Calculated properties

| Formula | Space group | System | Method | Remark | Result | expt. |
|---|---|---|---|---|---|---|
| fluorite-type CoSi2 | Fm-3m | (111) surface, 18.4 Å film | DFT (LDA) | doubtful: it includes the strain energy of another functional's geometry | surface energy 1.83 J/m2 | - |
| ordered Mg0.8Zn0.2O | #12 | - | r2SCAN+rVV10 | - | hole mass (harmonic mean over directions) 1.244 m_e | - |
| Cd9Zn2HgS12 | #8 | - | Stillinger-Weber (force field) | - | bulk modulus 64 GPa | - |
| rutile HfO2 | #136 | - | PBE0@PBE | - | calculated band gap 6.59 eV | HfO2 (phase not stated): band gap 5.68 eV |
| TiGeO4 | #15 | substitutional Zr on the Ti site, 1/4 substitution | PBE0 | - | calculated widest gap near the Fermi level 5.045 eV; calculated gap between filled and empty levels 5.045 eV | - |
| AuCd-type MoIr | - | - | DFT-PBEsol | - | volume 14.5 Å³/atom | volume 14.64 Å³/atom (diffraction) |
| CuCr2Se4 | I41/amd | - | DFT-PBEsol | - | spin polarisation near the Fermi level 66.54 %; largest spin moment on one atom 2.753 μB | CuCr2Se4 (Fd-3m): ordered moment 2.64 μB (single crystal, for Cr, polarized neutron diffraction) |
| CaZn2Sb2 (11-20) | #164 | thickness t = 4.4 Å | DFT-PBEsol | - | ionization energy 4.62 eV | - |
| ordered InAs0.75Sb0.25 | #215 | - | DFT-PBEsol | - | calculated band gap 0.00 eV | - |
| Pt10GaAlP2 | Pmmm | neutral P vacancy, 28-atom cell | DFT-PBEsol | doubtful | density of states within about 0.4 eV of the Fermi level 0.505 states/eV per atom | - |
| ordered Ge0.25Si0.75 | #8 | - | HSEsol | - | calculated widest gap near the Fermi level 0.810 eV; calculated gap between filled and empty levels 0.810 eV | - |
| ordered Ge1.5Si1.5N4 | #174 | neutral Si-on-N antisite (next to 2 Ge and 1 Si), 28-site supercell, all Δμ = 0 relative to the elemental phases | DFT-r2SCAN | - | defect formation energy 6.45 eV | - |
| Au | Im-3m | (111) surface, 4.8 Å film | PET-OMAD-S (machine-learned potential) | - | surface energy 1.22 J/m2 | Au (Fm-3m): mean surface energy 1.4 J/m² (solid-vapor) |
| InGa2Sb3 (010) | #44 | thickness t = 20.2 Å | PBE+D3(BJ) | - | ionization energy 4.44 eV | - |
| PdRuSi | #189 | - | LAK | doubtful: it includes the strain energy of another functional's geometry | energy of formation -0.36 eV/atom | - |
| BaLa2HfO6 | #14 | - | WC | doubtful: it includes the strain energy of another functional's geometry | energy of formation -3.42 eV/atom | - |
| ZrPtSi (110) | #216 | thickness t = 8.6 Å | PET-OMat-S+D3(BJ) (machine-learned potential) | - | surface energy 2.39 J/m2 | - |
| SrPtGe3 | #107 | substitutional Ca on the Sr site, 20% Ca-doped | DFT-PBEsol | - | lattice constant a 4.460 Å; lattice constant c 10.12 Å; mean distance from the doped site to its 17 nearest neighbours 3.382 Å; change in volume per atom -0.697 % | - |
| Li4Mn3FeAs4O16 | #6 | - | DFT-PBE | not the ground state | largest spin moment on one atom 4.129 μB; energy of mixing from LiMnAsO4 and LiFeAsO4 in the Pnma structure 1.283 meV/atom | - |
| Al5N2P2As | #160 | - | DFT-PBEsol | - | density of states within about 0.2 eV of the Fermi level 0.073 states/eV per atom | - |
| NiAl | - | (001) film, about 10 Å thick (on the ordered crystal's own axes), with Ge for the outermost Al | DFT-PBE | - | work function 4.55 eV | - |
| Ge2N2O | #8 | neutral Ge vacancy, 30 atoms per supercell | HSE06@PBE | doubtful | calculated widest gap near the Fermi level 1.763 eV | - |
| Co2Cu | C2/m | - | DFT-PBE | - | density of states within about 0.2 eV of the Fermi level 0.868 states/eV per atom; spin polarisation near the Fermi level -62.38 %; largest spin moment on one atom 1.594 μB | - |
| Ba3In2O6 (101) | #139 | thickness t = 12.4 Å | MACE-MPA-0+D3(BJ) (machine-learned potential) | - | surface energy 0.87 J/m2 | - |